DFT results

Crystal, Symmetry, System, Functional, Remark, Result, expt.
trigonal Ag2CuSn, P3m1, at 2.5 GPa, WC, doubtful, mean magnitude of the group velocity on the Fermi surface 9.274 10⁵ m/s, -
CrB-type CaSi, Cmcm, -, PBEsol, doubtful, mean magnitude of the group velocity on the Fermi surface 3.435 10⁵ m/s, -
hcp Mg, -, -3.6% biaxial strain in the (11-20) plane, rVV10, doubtful, mean magnitude of the group velocity on the Fermi surface 9.759 10⁵ m/s; E_strain 12.63 meV atom⁻¹, -
Au3Cu, Pm-3m, -, PBEsol, -, mean magnitude of the group velocity on the Fermi surface 8.964 10⁵ m/s; arithmetic mean of the Voigt and Reuss shear moduli 36.23 GPa; Young's modulus E in the Hill approximation 101.5 GPa; C11 200.6 GPa; C12 155.9 GPa; C44 50.15 GPa, -
orthorhombic WMoNi2, Pmm2, -, LAK, doubtful, mean magnitude of the group velocity on the Fermi surface 3.435 10⁵ m/s, -
cubic Sb, Pm-3m, -, LAK, -, mean magnitude of the group velocity on the Fermi surface 16.04 10⁵ m/s, -
cubic ZrN, Fm-3m, on the lattice of NbN, PBEsol, doubtful, mean magnitude of the group velocity on the Fermi surface 11.18 10⁵ m/s, -
TaNbAsP, Imm2, "+1.5% biaxial strain in the (001) plane, other dimensions held", r2SCAN, -, mean magnitude of the group velocity on the Fermi surface 3.542 10⁵ m/s; E_strain 10.52 meV atom⁻¹; mean biaxial stress (tension positive) 6.706 GPa, -
Sn, Pm-3m, -, r²SCAN+D3(BJ), -, mean magnitude of the group velocity on the Fermi surface 13.75 10⁵ m/s, -
hexagonal PtSe, P6_3/mmc, -, LDA, doubtful, mean magnitude of the group velocity on the Fermi surface 5.664 10⁵ m/s, -
L12 LuAl3, Pm-3m, -1% biaxial strain in the (001) plane, PBE, doubtful, mean magnitude of the group velocity on the Fermi surface 6.986 10⁵ m/s, -
cubic SrPb3, Pm-3m, -, r2SCAN, doubtful, mean magnitude of the group velocity on the Fermi surface 5.493 10⁵ m/s, -
trigonal HfMoN2, P-3m1, +1.5% uniaxial strain along [1-100], r2SCAN, doubtful, mean magnitude of the group velocity on the Fermi surface 3.494 10⁵ m/s, -
AlCu, P4/mmm, -, LDA, doubtful, mean magnitude of the group velocity on the Fermi surface 8.918 10⁵ m/s, -
hexagonal VN, P6_3/mmc, at 9 GPa, LDA, doubtful, mean magnitude of the group velocity on the Fermi surface 2.458 10⁵ m/s, -
SnSe, P42/mmc, on the lattice of PtSe, r²SCAN+rVV10, -, mean magnitude of the group velocity on the Fermi surface 6.611 10⁵ m/s, -
PdTeSe, P3m1, -1.5% biaxial strain in the (0001) plane, PBE+D2, doubtful, mean magnitude of the group velocity on the Fermi surface 5.997 10⁵ m/s, -
orthorhombic Ag2CdTl, Pmm2, -1% uniaxial strain along [100], PBE, doubtful, mean magnitude of the group velocity on the Fermi surface 9.869 10⁵ m/s; E_strain 0.342 meV atom⁻¹, -
tetragonal InP, P4/nmm, -, vdW-DF-cx, -, mean magnitude of the group velocity on the Fermi surface 3.866 10⁵ m/s, -
NbC, P63/mmc, -, PBE, doubtful, mean magnitude of the group velocity on the Fermi surface 4.443 10⁵ m/s, -
Heusler TiCo2Sn, Fm-3m, "+2% uniaxial strain along [110], other dimensions held", PBEsol, -, mean magnitude of the group velocity on the Fermi surface 2.784 10⁵ m/s; max. atomic spin moment ms 1.025 μ_B; E_strain 4.663 meV atom⁻¹; uniaxial stress (tension positive) 5.804 GPa, "unstrained TiCo2Sn (Fm-3m): ordered moment = 1.03 μB (for Co, Moment per Co)"
orthorhombic TaVP2, Pmm2, -, LDA, doubtful, mean magnitude of the group velocity on the Fermi surface 2.784 10⁵ m/s, -
ZrWSi2, Pmmm, -, r2SCAN, -, mean magnitude of the group velocity on the Fermi surface 5.786 10⁵ m/s, -
hcp Zn, P63/mmc, "+2% uniaxial strain along [0001], other dimensions held", PBE, doubtful, mean magnitude of the group velocity on the Fermi surface 14.50 10⁵ m/s, -